Computed values

## CsLuS2O8 [C2/m]
DFT-PBE results
formation energy: -2.14 eV per atom

## ordered WGe0.5Si1.5 [P2/m], shear strain of +3.38% between the [001] and [010] directions
DFT-r2SCAN results
density of states within about 0.4 eV of the Fermi level: 0.131 states/eV per atom
energy relative to the unstrained cell: 8.390 meV/atom
shear stress: 5.663 GPa

## LuInGaAlO6 [Cm], +2.4% strain along [010], no Poisson relaxation
DFT-PBEsol results
calculated band gap: 1.89 eV

## potassium arsenide (K3As) [P63/mmc], cell parameters taken from K3P
DFT-PBEsol results
mean distance to the nearest neighbour: 3.277 Å
mean distance from the As site to its 11 nearest neighbours: 3.486 Å

## ordered CuIn0.5Ga0.5O2 [P-3m1]
DFT-PBE results
remark: doubtful
static dielectric constant: 10.4

## InGaS2 [P-6m2], on the lattice of InGaSe2
PBE0 results
calculated smallest direct gap: 2.084 eV

## Ba2ZnGeO5 [Pmm2]
DFT-PBE results
formation energy: -1.96 eV per atom

## germanium monoxide (GeO) [Cmc21], external pressure of 2 GPa
DFT-PBE results
calculated band gap: 1.63 eV

## Li3Au [Fm-3m]
DFT-PBE results
volume: 15.8 Å³ per atom
experimental value: volume 15.64 Å³/atom (diffraction)

## TiCu [R-3m]
EAM (force field) results
remark: doubtful: it relaxed to a cell whose proportions differ from the given one's by over 8%
shear modulus (Hill average): 29.02 GPa
Young's modulus (Hill average): 78.65 GPa
elastic constant C11: 159.9 GPa
elastic constant C12: 71.05 GPa
elastic constant C13: 51.77 GPa
elastic constant C33: 147.4 GPa
experimental value: TiCu (amorphous): Young's modulus 98.6 GPa (metallic glass)

## PtPd [I41/amd], shear strain of +2.4% between the [001] and [110] directions
PET-OMAD-S (machine-learned potential) results
energy relative to the unstrained cell: 1.962 meV/atom
shear stress: 1.786 GPa

## ordered GaAs0.5Sb0.5 [P-4m2]
optB88-vdW results
remark: doubtful: the k-mesh, or the interpolation on it, may be too coarse
density of states within about 0.2 eV of the Fermi level: 0.411 states/eV per atom

## AuInSn [Amm2], uniaxially strained by -1% along [001]
PET-OMAD-S (machine-learned potential) results
energy relative to the unstrained cell: 0.259 meV/atom
uniaxial stress, positive in tension: -0.344 GPa

## ordered Mg0.125Cd0.5Zn0.375O [Pm], uniaxially strained by +2.4% along [001]
HSE06@PBE results
calculated smallest direct gap: 1.762 eV

## La3TiAl2O9 [P4/mmm]
MACE-MPA-0 (machine-learned potential) results
remark: without LO-TO splitting
highest zone-center phonon frequency: 666 cm⁻¹

## ScInN2 [C2/m], +0.8% biaxial strain in the (001) plane
PET-MAD-S 1.6 (machine-learned potential) results
energy relative to the unstrained cell: 1.704 meV/atom
mean in-plane stress, positive in tension: 2.827 GPa

## Mo4Mn9As [P63/mmc]
DFT-PBE results
largest spin moment on one atom: 2.850 μB

## SnMoS2Se2 [P3m1], under biaxial strain of +1.6% in the (0001) plane
PBE+D3(BJ) results
density of states within about 0.2 eV of the Fermi level: 0.221 states/eV per atom
energy relative to the unstrained cell: 5.227 meV/atom
mean in-plane stress, positive in tension: 2.467 GPa

## ordered Al0.25In0.75 [Pm-3m]
DFT-PBE results
volume: 24.9 Å³ per atom

## PdPt5GeSi5 [Pm]
PET-OMat-S (machine-learned potential) results
volume: 15.2 Å³ per atom

## TaMo3As4 [P-6m2], +2% uniaxial strain along [0001]
optB88-vdW results
volume: 17.1 Å³ per atom

## Zn2PI, freestanding sheet
DFT-PBEsol results
mean in-plane Young's modulus of the sheet: 60.99 N/m

## tin (Sn) [Fm-3m]
DFT-PBEsol results
bulk modulus: 54 GPa
experimental value: Sn (I41/amd): bulk modulus 53 GPa

## CoNi3GeSi3 [Pm]
MACE-MPA-0 (machine-learned potential) results
volume: 12.3 Å³ per atom

## Cs3LaV2O8 [P21/m]
PBE+U results
net magnetic moment: 0.00 μB per atom

## Sc6Cr8Rh7Ga8 [Fm-3m]
DFT-PBE results
net magnetic moment: 0.21 μB per atom

## lead nickel tungstate (Pb2NiWO6) [Fm-3m], +2% strain along [001], no Poisson relaxation
DFT-r2SCAN results
net magnetic moment: 0.20 μB per atom

## 3C-silicon carbide
DFT-r2SCAN results
hole mass (harmonic mean over directions): 0.477 m_e
experimental value: hole mass 0.45 m_e (3C)

## Ti4VC2N3 [R3m]
TPSS results
remark: doubtful: it includes the strain energy of another functional's geometry
formation energy: -1.38 eV per atom

## Ba2CaTi3O9 [Cmmm], shear strain of +3.6% between the [001] and [100] directions
MACE-MPA-0+D3(BJ) (machine-learned potential) results
energy relative to the unstrained cell: 5.784 meV/atom
shear stress: 4.143 GPa

## ordered ScIn0.5Ga0.5Se3 [R3], (0001) in-plane biaxial strain of +2%, no out-of-plane cell relaxation
GLLB-SC results
hole mass (harmonic mean over directions): 0.742 m_e

## NaLiY2S4 [P-1], C2/m order
DFT-PBEsol results
remark: doubtful: it relaxed to a cell whose proportions differ from the given one's by over 8%
volume: 20.9 Å³ per atom